DFT results

compound	space group	case	functional	remark	result	experimental value
orthorhombic TaNiB₂	Pnma, no. 62	-	DFT (r2SCAN)	-	average volume per atom 9.5 Å³ per atom	volume 9.58 Å³/atom (diffraction)
orthorhombic Fe₇Ni	Cmmm, no. 65	neutral Fe vacancy (site 4 of 4), 32-site supercell	DFT (PBEsol)	-	average outward displacement of the defect's nearest neighbors -0.052 Å; maximum host-atom displacement 0.062 Å	-
orthorhombic CaBi₂ (001) surface	Cmcm, no. 63	4.5 Å thick film	DFT (PBEsol)	-	surface energy σ 0.58 J/m^2	-
rhombohedral ordered AlAs₀.₅Sb₀.₅	R3m, no. 160	neutral Al vacancy (next to 1 As and 3 Sb), 28-site supercell	DFT (r2SCAN)	-	average outward displacement of the defect's nearest neighbors -0.302 Å; maximum host-atom displacement 0.393 Å	-
tetragonal LuBa₂Cu₃O₆ (101) surface	P4/mmm, no. 123	10.9 Å thick film	r2SCAN+D4	doubtful	work function φ 3.41 eV	-
α-PtO2	P-3m1	sheet, 4 layers	DFT-LDA	-	IP 7.07 eV	-
monoclinic MgCd₃ZnTe₅	Cm, no. 8	neutral Mg antisite on the Cd site (site 2 of 3), 30-site supercell	DFT (PBEsol)	-	average outward displacement of the defect's nearest neighbors -0.024 Å; maximum host-atom displacement 0.029 Å	-
rhombohedral TaSiC₂	R3m, no. 160	-	DFT (PBEsol)	-	DOS within ~0.2 eV of EF 0.388 states/eV per atom; avg. Fermi velocity vF 3.686 10⁵ m/s	-
K2PdCl4	P4/mmm	Sb substituting for Pd, 1 in 4	DFT (PBE)	-	net spin magnetic moment per cell 1 Bohr magnetons; largest atomic spin magnetic moment 0.271 Bohr magnetons	-
HfC	P63/mmc	Sn substituting for Hf, 1 in 16	DFT (PBE)	-	substitution energy 4.21 eV	-
monoclinic W₂Mo₂S₇Se	Pm, no. 6	neutral Se antisite on the S site (site 6 of 7), 24-site supercell	HSE06@PBE	-	calculated largest gap near EF 1.275 eV; calculated energy gap between occupied and unoccupied states 1.275 eV	-
rhombohedral Fe₃Ni₂ (0001) surface	R3̄m, no. 166	4.0 Å thick film	PET-OMat-S (machine-learned potential)	-	surface energy σ 2.31 J/m^2	-
monoclinic RbBSe₃ (001) surface	P2₁/c, no. 14	8.9 Å thick film	DFT (PBEsol)	-	E_vac − E_CBM 2.98 eV	-
triclinic GaAlO₃	P1, no. 1	neutral Ga antisite on the Al site (6-fold site), 30-site supercell	DFT (PBE)	-	average outward displacement of the defect's nearest neighbors 0.064 Å; maximum host-atom displacement 0.086 Å	-
V2MoRu	Fm-3m	(110) surface, 8.5 Å film	DFT (PBEsol)	-	DOS within ~0.2 eV of EF 0.839 states/eV per atom	-
tetragonal HfZr₃Au₆In₆	I4̄2m, no. 121	-	PET-MAD-S 1.6 (machine-learned potential)	-	formation energy -0.36 eV/atom	-
monoclinic TiMoAl₆	C2/m, no. 12	neutral Al vacancy (next to 8 Al, 2 Mo and 2 Ti), 24-site supercell	DFT (PBEsol)	-	DOS within ~0.4 eV of EF 0.407 states/eV per atom	-
orthorhombic ordered Sn₀.₅Ge₀.₅O₂ (100) surface	Cmmm, no. 65	16.3 Å thick film	DFT (PBE)	-	surface energy σ 0.98 J/m^2	-
hexagonal NbWS₂Te₂	P6̄m2, no. 187	neutral Nb vacancy, 24-atom supercell, elemental reference states	r2SCAN+rVV10	doubtful: it includes the strain energy of another functional's geometry	defect formation enthalpy ΔHf 1.67 eV	-
monoclinic Ta₂O₅	C2/m, no. 12	Sn substituting for Ta, 12.5% Sn-doped	DFT (r2SCAN)	-	net spin magnetic moment per cell 1 Bohr magnetons; largest atomic spin magnetic moment 0.466 Bohr magnetons	-
monoclinic InGaScAlO₆	Cm, no. 8	-	mBJ	-	hole effective mass (harmonic mean over directions) 3.640 m₀	-
rutile MgF₂ (001) surface	-	9.3 Å thick film	PBE0@PBE	-	IP 10.28 eV	-
orthorhombic TiCrO₄ (100) surface	Cmmm, no. 65	12.7 Å thick film	DFT (PBEsol)	-	work function φ 6.30 eV	-
WSeTe	-	Nb substituting for W in a sheet, 14.3% Nb-doped	DFT (PBE)	doubtful: the moment doesn't fit the electron count, so bands are partly filled on this k-mesh	net spin magnetic moment per cell 0.556 Bohr magnetons; largest atomic spin magnetic moment 0.096 Bohr magnetons	-